DFT results

| Crystal | Symmetry | Method | Remark | Calculated band gap [eV] | experiment |
|---|---|---|---|---|---|
| CdIn2GeP4 | I-42m | HSE06 hybrid DFT | - | 1.6 | - |
| CdGa4As4S | R3m | r2SCAN meta-GGA | - | 0.8 | - |
| Na2MgGeO4 | Pc | HSE06 hybrid DFT | - | 5.1 | - |
| CsCuZrS3 | Cmcm | DD-r2SCANH with spin-orbit coupling | - | 1.7 | band gap 1.42 eV (diffuse reflectance) |
| double perovskite LiNd2OsO6 | - | r2SCAN meta-GGA | 4f levels left out | 1.2 | - |
| Cd2Sn2As3P | C2 | HSE06 hybrid DFT | - | 0.5 | - |
| ordered Mg0.25Hg0.25Zn0.5S | I-4 | r2SCAN meta-GGA | - | 2.0 | - |
| CaCu2S2 | P-3m1 | DD-r2SCANH with spin-orbit coupling | - | 2.6 | - |
| Hf4PdCu | P4/mmm | r2SCAN meta-GGA | - | 0.0 | - |
| gadolinium indate (GdInO3) | Pnma | HSE06 hybrid DFT | - | 4.2 | - |
| Rb2Te2 | Pbam | HSEsol | - | 1.6 | - |
| ordered Mg0.6Hg0.4Se | I-4m2 | HSE06 hybrid DFT | - | 1.4 | - |
| Hf3SnO8 | P1 | r2SCANh | - | 5.2 | - |
| strontium gallate (SrGa2O4) | P21/c | HSE06 hybrid DFT | - | 4.9 | SrGa2O4 (phase not stated): optical gap 4.7 eV (optical absorption) |
| Mg5VN5 | Pbcm | HSE06 hybrid DFT | - | 3.0 | - |
| ordered In0.5Ga0.5AlO3 | C2/c | HSE06 hybrid DFT | - | 3.6 | - |
| α-gallium sesquioxide | R-3c | HSE06 hybrid DFT | - | 4.6 | band gap 5.1 eV (α, corundum) |
| cubic barium metatitanate | Pm-3m | r2SCAN0 | - | 4.3 | band gap 3.41 eV (thermal gap from high-temperature equilibrium conductivity (above 600 C), conductivity minimum vs PO2) |
| ThFe2Ge2 | I4/mmm | r2SCAN meta-GGA | - | 0.0 | - |
| Li3VCl6 | C2 | HSE06 hybrid DFT | - | 2.9 | - |
| ordered Mg0.75Hg0.25Te | P-43m | TASK | - | 2.0 | - |
| SnSb2Te3 | P-3m1 | HSE06 hybrid DFT | - | 0.0 | - |
| RuTa2O7F | Cmmm | HSE06 hybrid DFT | - | 1.8 | - |
| Cs3Mo2N5 | I41 | HSE06 hybrid DFT | - | 2.5 | - |